First-principles data

Task: estimate the DFT (PBE) result for trigonal In<sub>3</sub>Ga<sub>2</sub>AsN<sub>6</sub> (P3m1).
Answer: volume 14.4 Å³ per atom

Q: What does DFT (PBEsol) give for hexagonal BaSrZr<sub>2</sub>S<sub>6</sub> (P-6m2)?
A: The volume is 23.9 Å³ per atom.

Task: estimate the DFT (PBE) result for rhombohedral Cd<sub>2</sub>BiTaO<sub>6</sub> (R-3) ((0001) plane strained biaxially by -3%, remaining dimensions unchanged) (remark: doubtful).
Answer: hole mass (harmonic mean over directions) 0.641 m_e and energy relative to the unstrained cell 33.34 meV/atom

Task: estimate the revPBE+D3 result for hexagonal Ga<sub>2</sub>SeS (P6<sub>3</sub>mc).
Answer: calculated band gap 1.01 eV

Task: estimate the DFT (PBE) result for trigonal Ti<sub>2</sub>Mo<sub>2</sub>CN<sub>3</sub> (P3m1) ([0001] axis strained uniaxially by -1%) (remark: doubtful).
Answer: density of states within about 0.2 eV of the Fermi level 0.545 states/eV per atom, spin polarisation near the Fermi level -19.67 % and largest spin moment on one atom 0.334 μB

Q: What does DFT-LDA give for CuAu-ordered GaAlAs2 (P-4m2) (+2% uniaxial strain along [001])?
A: The lowest optical phonon at the zone centre (negative if imaginary) is 85.56 cm⁻¹.

Q: What does HSE06@PBE give for SnGeSi4 (Imm2)?
A: The calculated band gap is 0.84 eV.

Q: What does PET-MAD-S 1.6 (machine-learned potential) give for tetragonal Ba<sub>2</sub>ZnN<sub>2</sub> (I4/mmm)?
A: The formation energy is -0.66 eV per atom.

Q: What does DFT (PBEsol) give for trigonal W<sub>2</sub>V<sub>2</sub>SeTe<sub>7</sub> (P3m1) (using the W<sub>2</sub>Mo<sub>2</sub>SeTe<sub>7</sub> cell parameters)?
A: The magnetic moment is 0.14 μB per atom.

Q: What does PET-OMat-S (machine-learned potential) give for orthorhombic TiTaNbN<sub>3</sub> (Imm2)?
A: The lowest optical phonon at the zone centre (negative if imaginary) is -80.24 cm⁻¹.

Task: estimate the DFT-LDA result for orthorhombic ScB<sub>2</sub>N<sub>3</sub> (Amm2) (remark: doubtful: the gap is so narrow that the bands may be inverted).
Answer: hole mass (harmonic mean over directions) 0.867 m_e

Q: What does TPSS give for tetragonal TaVN<sub>2</sub> (P4/mmm) (remark: not the ground state; doubtful: it includes the strain energy of another functional's geometry)?
A: The formation energy is -0.98 eV per atom.

Q: What does vdW-DF-C09 give for GeSi2N4 (P21/m) (at 10 GPa)?
A: The electron effective mass is 0.48 electron masses.

Task: estimate the DFT (PBEsol) result for tetragonal Sn<sub>2</sub>HfTiO<sub>6</sub> (I4mm).
Answer: formation energy -2.42 eV per atom

Q: What does DFT (PBEsol) give for tetragonal Y<sub>2</sub>O<sub>2</sub>Te (I4/mmm) ((001) plane strained biaxially by +2%, remaining dimensions unchanged)?
A: The electron effective mass is 1.70 electron masses.

Task: estimate the MACE-MPA-0 (machine-learned potential) result for orthorhombic MgSiO<sub>3</sub> (Pbcn) (-1.5% (010) biaxial strain).
Answer: energy relative to the unstrained cell 3.490 meV/atom and mean in-plane stress, positive in tension -3.393 GPa

Task: estimate the DFT (PBEsol) result for thortveitite-type In<sub>2</sub>Ge<sub>2</sub>O<sub>7</sub> ([001] axis strained uniaxially by +1.2%).
Answer: electron effective mass 0.23 electron masses

Task: estimate the SevenNet-l3i5 (machine-learned potential) result for Li2TaNbS6 (R3) (remark: without LO-TO splitting).
Answer: highest zone-center phonon 436 cm⁻¹

Q: What does optB88-vdW give for rhombohedral PbSiCTe (R3m) (remark: doubtful: it includes the strain energy of another functional's geometry)?
A: The formation energy is 0.60 eV per atom.

Q: What does DFT (PBE) give for tetragonal Sr<sub>2</sub>PtTeO<sub>6</sub> (I4/m) (-1.5% (100) biaxial strain) (remark: doubtful: the gap is so narrow that the bands may be crossed or inverted)?
A: The calculated smallest direct gap is 0.190 eV.

Task: estimate the DFT (PBEsol) result for Zn6S3SeTe2 (P3m1) (+1.6% biaxial strain in the (0001) plane).
Answer: volume 23.1 Å³ per atom

When Sb (Fm-3m) is measured, the volume is 24.49 Å³/atom (diffraction).
Task: estimate the MACE-MPA-0 (machine-learned potential) result for cubic Sb (Fm-3m).
Answer: volume 27.1 Å³ per atom

Q: What does PBE+U give for Ba2SrV2O8 (R3m)?
A: The lattice constant a is 5.824 Å and the lattice constant c is 21.04 Å.

Task: estimate the PET-OMAD-S (machine-learned potential) result for hexagonal CdZn<sub>2</sub>O<sub>3</sub> (P6<sub>3</sub>mc) ([0001] axis strained uniaxially by +1.6%).
Answer: volume 13.2 Å³ per atom

Q: What does DFT (PBE) give for monoclinic WMn<sub>2</sub>P<sub>12</sub> (C2/c)?
A: The lattice constant a is 16.00 Å, the lattice constant b is 5.733 Å, the lattice constant c is 10.58 Å and the β of the conventional cell is 115.9 °.

Q: What does DFT (PBE) give for hexagonal CoSe (P6<sub>3</sub>/mmc) ([0001] axis strained uniaxially by -3.6%) (remark: doubtful)?
A: The mean Fermi velocity is 3.408 10⁵ m/s.

Q: What does DFT (PBE) give for L1₁-ordered PtCu (-1% (0001) biaxial strain) (remark: doubtful)?
A: The density of states within about 0.2 eV of the Fermi level is 0.420 states/eV per atom.

Task: estimate the r2SCAN meta-GGA result for monoclinic Ba<sub>5</sub>V<sub>2</sub>BiO<sub>10</sub> (Cm).
Answer: largest spin moment on one atom 1.700 μB

Task: estimate the DFT-LDA result for tetragonal TiNbO<sub>4</sub> (I-4m2).
Answer: formation energy -3.18 eV per atom

Task: estimate the HSE03 result for rhombohedral HfVO<sub>4</sub> (R-3m).
Answer: largest spin moment on one atom 1.197 μB

Task: estimate the r²SCAN+D3(BJ) result for Pt2S2SeTe (P3m1).
Answer: volume 20.7 Å³ per atom

Task: estimate the AM05 result for orthorhombic GaScAl<sub>2</sub>O<sub>6</sub> (Pmma) (Pmma chemical order, 67% hetero-pairs).
Answer: electron effective mass 0.47 electron masses